First-principles data

- VMn3 in Fm-3m: DFT-r2SCAN G 65.4 GPa, Young's modulus E 158 GPa
- BeCsPO4 in F-43m: DFT-r2SCAN E_form -2.62 eV/atom
- Th2Be in I4/mcm: DFT-r2SCAN G 35 GPa, Young's modulus E 90 GPa
- tetragonal YOF in P4/nmm: DFT-HSE06 theoretical band gap 6.64 eV [measured: YOF (R-3m): band gap = 7.2 eV (powder)]
- BiPbO2I in P4/mmm: r²SCAN+rVV10 V/N 22.1 Å3/atom
- ordered BiSbTe1.5Se1.5 in R-3m: DFT-HSE06 theoretical band gap 0.00 eV
- NbNaB4 in Immm: DFT-PBE crystallographic density Dx 4.38 g/cm3, decomposition energy ΔEd (compound minus competing phases) 79 meV atom⁻¹, cohesive energy per atom 5.82 eV/atom, density of states at the Fermi level 0.20 per eV per atom
- LiNiVF6 in P42nm: DFT-PBE magnetization M 0.00 μB per atom
- MnF4 in I4_1/a: DFT-r2SCAN largest atom-resolved magnetic moment 2.29 μ_B, magnetisation μ0M 0.00 T, energy of the lowest non-ferromagnetic order relative to the ferromagnetic state -2 meV per magnetic atom
- Ta2Pb5O8I4 in P1: DFT-r2SCAN E_form -1.79 eV/atom
- YbAuIn2 in Cmcm: DFT-PBE E_form -0.51 eV/atom
- CuAgB2S4 in I-4: DFT-r2SCAN V/N 15.1 Å3/atom
- Cs2SbBrCl5 in P4/mmm: HSEsol magnetization M 0.00 μB per atom
- PdAgTe2 in P-3m1: r²SCAN+rVV10 crystallographic density Dx 8.45 g/cm3, cohesive energy per atom 3.34 eV/atom, density of states at the Fermi level 0.55 per eV per atom
- In3O4F in C2/m, start: HSE06: GW (G₀W₀@HSE06) theoretical band gap 3.11 eV
- AuTl3TeO5 in P-1: r²SCAN+rVV10 crystallographic density Dx 9.86 g/cm3
- TiOF2 in P3_121: DFT-r2SCAN magnetization M 0.00 μB per atom
- CrPdRbF6 in F-43m: DFT-r2SCAN crystallographic density Dx 4.34 g/cm3, decomposition energy ΔEd (compound minus competing phases) 42 meV atom⁻¹, cohesive energy per atom 4.04 eV/atom
- PtRhSr in Imma: DFT-r2SCAN E_form -0.66 eV/atom
- Ta2KSe6 in C2/m: DFT-r2SCAN crystallographic density Dx 5.94 g/cm3, decomposition energy ΔEd (compound minus competing phases) 42 meV atom⁻¹, cohesive energy per atom 4.42 eV/atom, density of states at the Fermi level 0.19 per eV per atom
- H3P3O2Cl8 in P1: r²SCAN+D4 E_form -0.91 eV/atom
- CsCuF4 in P4/mbm: DFT-r2SCAN E_form -2.20 eV/atom
- ordered Cs0.5Rb0.5Se in P-62m: r²SCAN+rVV10 magnetization M 0.00 μB per atom
- AlCaBO4 in P1: DFT-r2SCAN crystallographic density Dx 3.12 g/cm3, decomposition energy ΔEd (compound minus competing phases) 57 meV atom⁻¹, cohesive energy per atom 6.41 eV/atom